Calculated properties

cadmium mercury zinc telluride CdHg$_2$ZnTe$_4$ (space group R3m); DFT (PBEsol); average volume per atom 33 Å³ per atom
calcium lead tin telluride CaPbSn$_2$Te$_4$ (space group Imma), Imma atomic arrangement with 46% mixed pairs; HSE06 hybrid DFT; average volume per atom 33 Å³ per atom
Pb$_4$SnSe$_2$Te$_3$ (space group I4mm); GFN1-xTB (tight binding); average volume per atom 27 Å³ per atom
PtMo$_2$Te$_3$Se$_3$ (space group R3); rev-vdW-DF2; average volume per atom 23 Å³ per atom
AlBrI$_2$ (space group P$\bar{1}$), at a pressure of 4 GPa; HSE06+D3; average volume per atom 31 Å³ per atom
Sr3Ta2O3S4 (space group P63); SevenNet-0 (machine-learned potential); average volume per atom 21 Å³ per atom
double perovskite Ba$_2$NiMoO$_6$; r2SCAN meta-GGA; average volume per atom 13 Å³ per atom [observed: volume = 13.03 Å³/atom (diffraction)]
Sc4InAl2N7 (space group R-3m), at 4.5 GPa; MACE-MPA-0 (machine-learned potential); average volume per atom 11 Å³ per atom
HfZr$_4$C$_4$O (space group I4/mmm); DFT (PBEsol); average volume per atom 12 Å³ per atom
intermetallic Ni$_3$Co$_2$ (space group Cmmm); HSE06 hybrid DFT; average volume per atom 11 Å³ per atom
NpOSe (space group P4/nmm), +0.8% [100] uniaxial strain; MACE-MPA-0 (machine-learned potential); average volume per atom 17 Å³ per atom [observed: unstrained NpOSe (P4/nmm): volume = 17.31 Å³/atom (100 K, diffraction)]
barium aluminum bromide BaAlBr$_6$ (space group Fm$\bar{3}$m); r2SCAN meta-GGA; average volume per atom 45 Å³ per atom
intermetallic TiCuAg (space group P6/mmm); PET-OMAD-S (machine-learned potential); average volume per atom 15 Å³ per atom
Cr$_4$SbP$_7$ (space group P1), at a pressure of 5 GPa; DFT (PBEsol); average volume per atom 13 Å³ per atom
intermetallic MnFe$_8$Ni$_3$ (space group Pmmm); SevenNet-l3i5 (machine-learned potential); average volume per atom 11 Å³ per atom
thallium hexachlorostannate (Tl$_2$SnCl$_6$) (space group Fm$\bar{3}$m); r2SCAN meta-GGA; average volume per atom 28 Å³ per atom [observed: volume = 27.53 Å³/atom (diffraction)]
potassium ytterbium sulfide KYbS$_2$ (space group P6$_3$/mmc); r2SCAN meta-GGA; average volume per atom 25 Å³ per atom [observed: KYbS2 (R-3m): volume = 24.70 Å³/atom (301 K, diffraction)]
TiCr$_3$C$_2$N$_2$ (space group C2/m); r2SCAN meta-GGA; average volume per atom 9 Å³ per atom
niobium(IV) selenide (NbSe$_2$) (space group P6$_3$mc), +1% [11$\bar{2}$0] uniaxial strain; GFN1-xTB (tight binding); average volume per atom 18 Å³ per atom [observed: unstrained NbSe2 (P-6m2): volume = 21.56 Å³/atom (diffraction)]
intermetallic TiW$_2$Al$_6$ (space group C222); PET-MAD-S 1.6 (machine-learned potential); average volume per atom 16 Å³ per atom
intermetallic Cu$_3$W$_{13}$ (space group Amm2); r2SCAN meta-GGA; average volume per atom 15 Å³ per atom
platinum silicide Pt$_3$Si (space group C2/m), biaxial ε$_∥$ = -3%, (100) plane; r2SCAN meta-GGA; average volume per atom 15 Å³ per atom
platinum bismuth selenide PtBiSe (space group Pmn2$_1$); BEEF-vdW; average volume per atom 25 Å³ per atom
VReSe3Te (space group Pm), -2% biaxial strain in the (001) plane; r2SCAN+D3(BJ); average volume per atom 21 Å³ per atom